{"formula": "NiCo6Ge", "sg": "P-6m2", "case": "ε_biax = -1.5% in the (0001) plane", "xc": "vdW-DF2", "volume [Å³ per atom]": 11.7}
{"formula": "Ge3Pb3C4", "sg": "R3m", "xc": "SevenNet-l3i5 (machine-learned potential)", "remark": "doubtful: it relaxed to a cell whose proportions differ from the given one's by over 8%", "volume [Å³ per atom]": 17.1}
{"formula": "Co3Cu3Al2", "sg": "Amm2", "case": "ε_biax = +0.75% in the (001) plane", "xc": "EAM (force field)", "volume [Å³ per atom]": 12.7}
{"formula": "ZnTe", "sg": "Pnma", "case": "external pressure of 0.5 GPa", "xc": "r2SCAN", "volume [Å³ per atom]": 29.8, "experimental value": "ZnTe (F-43m) at ambient pressure: volume 28.08 Å³/atom (diffraction)"}
{"formula": "TiMo2S8", "sg": "C2/m", "xc": "r2SCAN+rVV10", "volume [Å³ per atom]": 20.7}
{"formula": "VMnAl2", "sg": "P4/mmm", "case": "ε_biax = -1.5% in the (001) plane", "xc": "r2SCAN", "remark": "doubtful", "volume [Å³ per atom]": 13.7}
{"formula": "NaAgIn2Se4", "sg": "Ama2", "xc": "PET-MAD-S 1.6 (machine-learned potential)", "volume [Å³ per atom]": 29.1}
{"formula": "Mn2Cu3", "sg": "I4/mmm", "xc": "MACE-MPA-0 (machine-learned potential)", "remark": "not the ground state", "volume [Å³ per atom]": 13.1}
{"formula": "Ir3AgCu4", "sg": "Cm", "case": "ε_biax = -1% in the (001) plane", "xc": "PET-OMAD-S (machine-learned potential)", "volume [Å³ per atom]": 13.1}
{"formula": "Hf2Si3N5", "sg": "I4/mmm", "xc": "r2SCAN", "volume [Å³ per atom]": 10.2}
{"formula": "YFeB", "sg": "P4/nmm", "case": "ε_biax = +2% in the (001) plane", "xc": "PBEsol", "volume [Å³ per atom]": 15.9}
{"formula": "RbPbCl3", "sg": "R-3", "xc": "HSE06", "volume [Å³ per atom]": 37.2}
{"formula": "Mg4ZnGa", "sg": "P4/mmm", "case": "+3% uniaxial strain along [100]", "xc": "PBEsol", "volume [Å³ per atom]": 19.7}
{"formula": "ZrSn2", "sg": "P6_422", "xc": "r2SCAN", "volume [Å³ per atom]": 22.8}
{"formula": "CrPt5", "sg": "P4/mmm", "xc": "r2SCAN", "volume [Å³ per atom]": 15.1}
{"formula": "Cs4CdZnGe2", "sg": "C2/m", "case": "ε_biax = -1.5% in the (001) plane", "xc": "PBEsol", "volume [Å³ per atom]": 37.6}